DFT results

1. rutile OsO2, neutral O vacancy (V_O), in the oxygen-rich limit, using a cell of 24 atoms: PBEsol formation energy 4.47 eV
2. Sb6SSe2Te6 (space group Cm), neutral S self-interstitial (S_i), periodic cell with 30 atoms: r2SCAN+D3(BJ) largest shift of a host atom 1.213 Å
3. Sb2Te3 (space group R-3m), sheet, 1 layer: r2SCAN+rVV10 ionization energy 5.05 eV
4. Re2S3Se (space group Pm), Bi-on-Se substitution (Bi_Se), 1-in-4 replacement: LDA density of states within about 0.4 eV of the Fermi level 0.320 states/eV per atom
5. Bi6HfSr (space group P4/mmm): PBEsol volume 29.2 Å³/atom
6. GaAlIn3ScN6 (space group Cm): PBE formation energy -0.60 eV/atom
7. ZnCdMgTe3 (space group Imm2): PET-MAD-S 1.6 (machine-learned potential) volume 32.3 Å³/atom
8. GaInS2 (space group Pmn21): r2SCAN (remark: doubtful: it relaxed to a cell whose proportions differ from the given one's by over 8%) formation energy -0.71 eV/atom
9. AlGa5N6 (space group Cm), neutral Ga vacancy (V_Ga) (site 2 of 5), periodic cell with 36 atoms: PBEsol mean outward shift of the defect site's first shell of neighbours 0.170 Å, largest shift of a host atom 0.195 Å
10. Ga4FeAgSe8 (space group P1), Bi-on-Se substitution (Bi_Se) (site 2 of 4), 1-in-16 replacement: PET-OMat-S (machine-learned potential) substitution energy 1.20 eV
11. Zr2Hf2N3 (space group R3m), neutral Zr vacancy (V_Zr) (site 2 of 2), periodic cell with 28 atoms: PBEsol density of states within about 0.4 eV of the Fermi level 0.451 states/eV per atom
12. CdZnNi4O8 (space group I-4): r2SCAN net magnetic moment 0.29 μB/atom
13. SnSSe (space group P3m1), neutral antisite S on the Sn sublattice (S_Sn) (next to 6 Se), periodic cell with 24 atoms: LDA calculated widest gap near the Fermi level 0.344 eV, calculated gap between filled and empty levels 0.344 eV; vs measured: SnSSe (alloy, P-3m1): band gap = 1.59 eV (nanostructure, diffuse reflectance)
14. SnPbSeTe (space group R3m), (11-20) surface plane, 8.8 Å thick: LDA (remark: doubtful: it includes the strain energy of another functional's geometry) surface energy 0.40 J/m2
15. SnTiS3Se (space group P3m1), neutral antisite Ti on the Sn sublattice (Ti_Sn), 24 atoms per supercell, pure elements as reference: rev-vdW-DF2 (remark: doubtful: it includes the strain energy of another functional's geometry) formation energy -2.88 eV
16. HfSiO4 (space group Pmn21), (100) surface plane, 7.5 Å thick: HSE06@PBE calculated smallest direct gap 5.157 eV
17. YLuO3 (space group P3m1): HSE06@PBE calculated band gap 6.17 eV
18. 3R-MoSSe, two-dimensional (2D) nanosheet, thickness 1 layer: LDA (remark: doubtful) ionization energy 6.12 eV
19. In9Al3S14 (space group Pm): PBEsol volume 21.4 Å³/atom
20. CuFe3 (space group Pm-3m): PBEsol (remark: doubtful) energy of mixing from Cu and Fe in the Fm-3m structure 86.44 meV/atom
21. InGa2AlO6 (space group R3): HSE06@PBE calculated widest gap near the Fermi level 3.979 eV, calculated gap between filled and empty levels 3.979 eV
22. Ga2BSbAs2 (space group P3m1), (11-20) surface, 7.8 Å film: HSEsol calculated band gap 1.27 eV
23. 4H-ZnS, (11-20) surface plane, 3.8 Å thick: PBE calculated band gap 3.00 eV; vs measured: bulk ZnS (4H, P63mc): band gap = 3.85 eV
24. MoWTe4 (space group Pmn21), two-dimensional (2D) nanosheet, thickness 1 layer: PBE+D3(BJ) mean distance to the nearest neighbour 2.740 Å, height between the outermost atoms 4.169 Å, lattice constant a 3.437 Å, lattice constant b 6.283 Å